According to r²SCAN, CuZn₂Au₆ (P1̄, triclinic) has a mean atomic volume of 16.1 Å³ per atom.
According to r²SCAN, MgHg4STe4 (I-4m2) has a mean atomic volume of 33.1 Å³ per atom.
According to PET-OMat-S (machine-learned potential), YCsS₂ (P6₃/mmc, hexagonal) has a lowest zone-centre optic mode frequency (negative when imaginary) of 41.75 1/cm.
At the DFT-LDA level, Ca₃AlGa₂Si₂TaO₁₄ (C2, monoclinic) (remark: doubtful: it includes the strain energy of another functional's geometry) shows an E_form of -3.16 eV per atom.
According to PET-OMAD-S (machine-learned potential), AlIn₄CuSe₈ (P4̄2m, tetragonal) (remark: without LO-TO splitting) has a highest optical phonon frequency at Γ of 357 1/cm.
At the SCAN level, Cs2AlCl5 (P4/mmm) shows an E_form of -2.10 eV per atom.
Experiment gives unstrained ZnBaO2 (P3121) a volume of 17.00 Å³/atom (diffraction). According to DFT-LDA, ZnBaO₂ (Cmcm, orthorhombic) (-1% (001) biaxial strain) has a mean atomic volume of 14.5 Å³ per atom.
According to PET-OMat-S (machine-learned potential), Ca₂Sr₂Sb₂S (I4/mmm, tetragonal) (remark: without LO-TO splitting) has a highest optical phonon frequency at Γ of 394 1/cm.
According to GGA-PBEsol, SrAlO3 (Pm-3m) (+1.5% shear strain between [110] and [001]) (remark: without LO-TO splitting) has a highest optical phonon frequency at Γ of 636 1/cm.
At the HSE level, PdWP2 (P63/mmc) shows an elastic constant C33 of 320.9 GPa, an elastic constant C44 of 105.5 GPa, a Poisson's ratio (Hill) of 0.315, a vL (polycrystal) of 5.629 km s⁻¹, a transverse wave speed cT in a polycrystalline solid of 2.925 km s⁻¹ and an elastic-constant Debye temperature TD of 396.2 K.
At the GGA-PBEsol level, BiLiTe₂ (R3̄m, rhombohedral) shows a directional harmonic mean hole mass ⟨1/mh*⟩⁻¹ of 0.943 m_e.
According to r²SCAN, V₂Co₃O₈ (P1̄, triclinic) has an effective mass of electrons of 1.95 m_e.
At the SevenNet-0 (machine-learned potential) level, LiInGe2O6 (R3) shows an elastic constant C44 of 66.45 GPa, a Poisson's ratio (Hill) of 0.279, a vL (polycrystal) of 6.389 km s⁻¹, a transverse wave speed cT in a polycrystalline solid of 3.538 km s⁻¹ and an elastic-constant Debye temperature TD of 540.8 K.
According to GGA-PBEsol, Ga4CO4 (I-4) (+1% uniaxial strain along [110]) has a lowest zone-centre optic mode frequency (negative when imaginary) of 151.0 1/cm, an average high-frequency dielectric constant of 4.478 and a static refractive index n(0) averaged over directions of 2.116.
At the GGA-PBEsol level, Al₄TiHf (F4̄3m, cubic) shows a bulk elastic modulus of 121 GPa.
According to HSE, CdMg₃O₄ (P6̄m2, hexagonal) (fixed Mg₃ZnO₄ cell) has a calculated band-gap energy of 3.30 eV.
As measured, In (A6, I4/mmm) has a density of 7.31 g/cm³ (298 K). At the r²SCAN level, hcp In (initial space group Cmcm) shows a ρ_calc of 7.176 g/cm3, an average distance from each atom to its closest neighbor of 3.306 angstrom, an a-axis length of 3.395 angstrom, a length of lattice vector c of 5.324 angstrom and a minimum nearest-neighbour distance for In of 3.306 angstrom.
According to DFT-LDA, Sc₃C₂ (P3̄m1, trigonal) (under 10 GPa) has a D(E) averaged from about 0.2 eV below to about 0.2 eV above EF of 0.369 states/eV per atom.
At the HSE level, Zn₄WTi (F4̄3m, cubic) shows a D(E) averaged from about 0.2 eV below to about 0.2 eV above EF of 0.375 states/eV per atom.
According to WC, Co₃V₂ (I4/mmm, tetragonal) has a calculated band-gap energy of 0.00 eV.
At the HISS level, GaInFeMn (Pmmm, orthorhombic) (remark: doubtful) shows a highest phonon frequency at q = 0 for the cell used in the calculation of 231.7 1/cm and an alloy formation enthalpy from the P4/mmm parent compounds MnFeGa₂ and MnFeIn₂ of 25.24 meV/atom.
According to GGA-PBEsol, ZrHf₃C₄ (Pm3̄m, cubic) has a mean atomic volume of 12.3 Å³ per atom.
At the HISS level, Al₄InPSb₄ (R3m, rhombohedral) shows a calculated band-gap energy of 0.70 eV.
According to GW (G₀W₀@HSE06), KZnSb (P-6m2) has a calculated smallest direct gap of 1.544 eV.